Calculated properties

V₈CuCa₇O₁₆ in C2, No. 5 / HSE06 hybrid DFT / theoretical Eg 1.61 eV
Ba3Ge2Se7 in P21/c, K on Ba's site / the study of a defect (r2SCAN+rVV10, against HSE06's band edges, with one trapped carrier's self-interaction removed) / dopant formation energy ΔEf at EF = E_VBM + Eg/2 -0.44 eV
La2ZnSnO6 in P21/c / a hybrid's calculation of manganese's light (HSE06 ΔSCF on r2SCAN+U's structure, scaled to measurement) / Eem(Mn²⁺) 1.766 eV
Rh₃TiZr₂ in P4/mmm, No. 123 / r2SCAN meta-GGA / ΔHf -0.79 eV per atom
In₂Sc in Cmmm, No. 65, (131) face / r2SCAN meta-GGA / specific surface energy 0.86 J m-2
MoSr₃O₆ in R3̄, No. 148, V_O center / the study of a defect (r2SCAN, against HSE06's band edges, with one trapped carrier's self-interaction removed) / ΔEf of the defect at midgap under optimal growth conditions for its formation -0.92 eV
Zn₂PtSr₃ in Pnma, No. 62 / r2SCAN meta-GGA / density 5.33 g/cm³ / E_compound − E_competing phases 7 meV/atom / cohesive energy of the solid 2.82 eV per atom / DOS at the Fermi level 0.67 per eV per atom
antiferroelectric orthorhombic lead hafnium oxide / HSE06 hybrid DFT / volume 14.2 A^3/atom [experimental value: volume = 13.97 Å³/atom (diffraction)]
SnSe₃ in P2₁/m, No. 11, (101) face / r2SCAN+rVV10 / specific surface energy 0.24 J m-2
GaAgTeSe in I2₁2₁2₁, No. 24, Naᵢ center / the study of a defect (r2SCAN+rVV10, against HSE06's band edges) / ΔEf of the defect at midgap under optimal growth conditions for its formation 1.30 eV / interstitial formation energy at mid-gap (elemental reference) -0.92 eV
Fe₁₀YSi₂ in C2/m, No. 12 / r2SCAN meta-GGA / G-modulus 66 GPa / elastic modulus 168 GPa
Y4BeI5 in C2/m / r2SCAN meta-GGA / ΔHf -1.15 eV per atom
CdMg₂S₃ in Fdd2, No. 43 / HSE06 hybrid DFT / theoretical minimum direct energy gap 3.57 eV / theoretical Eg (with SOC) 3.55 eV / density 3.02 g/cm³ / E_compound − E_competing phases 15 meV/atom
Rh₇Mg₄Ge₆ in Im3̄m, No. 229 / r2SCAN meta-GGA / bulk modulus K 146 GPa
InSe₂ in C2/m, No. 12 / HSE06 hybrid DFT / theoretical Eg 0.86 eV
Ta4W3 in I4/mmm, (110) surface / r2SCAN meta-GGA / workfunction 4.80 eV
W₈ZnBa₇O₃₂ in P1, No. 1, spin-paired calculation / B3LYP / density 5.98 g/cm³
Hf₈Zn₇HgF₄₈ in R3̄, No. 148 / PBE0 / volume 16.2 A^3/atom
Ti2B3 in Cmcm, (010) surface / r2SCAN meta-GGA / specific surface energy 2.47 J m-2
BaCuScTe3 in Cmcm, no spin / r2SCAN meta-GGA / density 5.87 g/cm³ / cohesive energy of the solid 4.15 eV per atom
Rh5Ge3 in Pbam, (100) surface / r2SCAN meta-GGA / specific surface energy 1.58 J m-2
Ba₂GeTe₂Se₂ in P2₁/m, No. 11 / r2SCANh / total magnetic moment per atom 0.00 μB/atom
BiCa₂F₂ in I4/mmm, No. 139, (114) face / r2SCAN meta-GGA (remark: perhaps lowered by a distortion) / specific surface energy 0.65 J m-2
Nb₂Ti₂SrO₆ in P4/mmm, No. 123 / r2SCANh / ΔHf -2.88 eV per atom
WScSi in Pnma, No. 62, (210) face, slab: large / r2SCAN meta-GGA / E_ads(O) from r2SCAN -2.43 eV
ScGdO₂ in R3̄m, No. 166 / r2SCAN meta-GGA / ΔHf -3.07 eV per atom
SnAs₃ in R3̄m, No. 166 / r2SCAN+rVV10 / elongation of the equilibrium crystal habit 1 / Wulff shape flatness 1.78 / largest {hkl} Wulff area fraction 40 % / ⟨γ⟩_Wulff 0.523 J m-2 / formation energy E_f of 5 nm NPs 0.048 eV per atom / sphericity of the Wulff shape 0.87
CdCa₂P₂ in Cmc2₁, No. 36, (150) face / r2SCAN+rVV10 / specific surface energy 1.01 J m-2
Sn₃CuK in I4mm, No. 107, (103) face / RPBE (remark: relaxed again to a volume 8% larger than its try's) / O adsorption energy (RPBE) 0.25 eV / OH adsorption energy (RPBE) -0.53 eV / DFT-RPBE adsorption energy of atomic oxygen minus that of OH 0.78 eV
Ba2BeP2 in Ibam / HSE06 hybrid DFT / theoretical Eg 1.15 eV
Sc₂Li₄O₅ in R3m, No. 160 / r2SCAN meta-GGA / G-modulus 57 GPa / elastic modulus 145 GPa
CaZn2P2 in P-3m1 / G₀W₀@r2SCAN (with r2SCAN's spin-orbit coupling added) / smallest direct bandgap in single-shot GW (G₀W₀) with spin–orbit effects 2.03 eV / theoretical G0W0+SOC direct–fundamental gap difference 0.27 eV